Simulation summary

At the r2SCAN+rVV10 level, C21H17N (P-1) shows an energy offset between the first and second valence bands of 0.18 eV.

According to DFT (r2SCAN), Tb2Ni2Zn (Immm) has a Tb 5d PDOS at E$_{F}$ (states/eV/Tb atom) of 0.71, a Ni 3d PDOS at E$_{F}$ (states/eV/Ni atom) of 0.37 and a Zn 3d PDOS at E$_{F}$ (states/eV/Zn atom) of 0.010.

At the DFT (r2SCAN) level, Al$_{2}$In$_{2}$Sr (I4/mmm) (remark: metallic, and in good metals electrons carry most of the heat) shows a ratio of bulk modulus to shear modulus of 2.00, a v$_{l}$ of 4.14 km s⁻¹, a v$_{t}$ of 2.27 km s⁻¹, a mean sound velocity v$_{m}$ of 2.53 km s⁻¹, a Debye temperature θ$_{D}$ of 256 K and an amorphous limit of the lattice thermal conductivity of 0.56 W m⁻¹ K⁻¹.

According to DFT (r2SCAN), InPd$_{3}$Ca$_{2}$ (R-3m) has a principal EFG component V$_{zz}$ at the Ca site of 0.22 ×10²¹ V/m², a quadrupole asymmetry parameter for calcium of 0.00, a magnitude of the Ca quadrupole coupling constant of 0.222 MHz, a highest-frequency Ca NQR line of 0.047 MHz, a principal EFG component V$_{zz}$ at the Pd site of -10.0 ×10²¹ V/m² and a quadrupole asymmetry parameter for palladium of 0.41.

According to r2SCAN+U, WCrGaO$_{6}$ (P4$_{2}$nm) has a maximum sphere-projected spin moment of 2.41 μB and a stabilization energy of the best altermagnetic state over the best competing magnetic state of -0.4 meV per magnetic atom.

At the DFT (r2SCAN) level, hydroboracite (CaMgB$_{6}$O$_{8}$(OH)$_{6}$·3H$_{2}$O) shows a formation energy relative to the convex hull of 0.0 meV atom⁻¹, a cohesive energy of 5.13 eV atom⁻¹ and a mass density of 2.19 g/cm3. In experiments on CaMgB6O8(OH)6·3H2O (P2/c), the density is 2.167 g/cm³ (hydroboracite, 293 K).

According to DFT (r2SCAN), Al$_{2}$Ni$_{8}$Sb (C2/m) has a magnitude of the Sb quadrupole coupling constant of 83.1 MHz and a highest-frequency Sb NQR line of 24.5 MHz.

According to DFT (r2SCAN), TlSr2RuO6 (C2/m) has an average spin moment m$_{s}$ per Ru site including the moments it induces of 3 μB.

According to hybrid DFT (HSE06), Na2Ta4O11 (R-3c) has a calculated E$_{gap}$ of 5.05 eV. Experimentally, Na2Ta4O11 (R-3c) has a band gap of 4.1 eV (powder, UV-vis diffuse reflectance).

According to DFT (r2SCAN), Ir$_{2}$NiS$_{4}$ (Fd-3m) has a mean Bader atomic volume of nickel of 13.7 Å^3, a mean Bader atomic volume of iridium of 15.0 Å^3 and a mean Bader atomic volume of sulfur of 18.2 Å^3.

At the DFT (r2SCAN) level, CuScP$_{2}$ (Fmm2) shows a number of 3d electrons per scandium atom in filled states of 1.9, a Sc 3d-band center vs. E$_{F}$ (occupied states) of -2.91 eV, a number of 3d electrons per copper atom in filled states of 9.7, a Cu 3d-band center vs. E$_{F}$ (occupied states) of -3.59 eV, a number of 3p electrons per phosphorus atom in filled states of 3.8 and a P 3p-band center vs. E$_{F}$ (occupied states) of -3.96 eV.

According to r2SCAN+U+rVV10 shifted to the HSE06 gap, MnYCsCl$_{6}$ (P312) has a n$_{∞}$ of 1.64, a high-frequency relative permittivity of 2.70, a refractive index at 589 nm of 1.66, a Δn(λ → ∞) of 0.006, a Δn(589 nm) of 0.007 and a V-number of 42.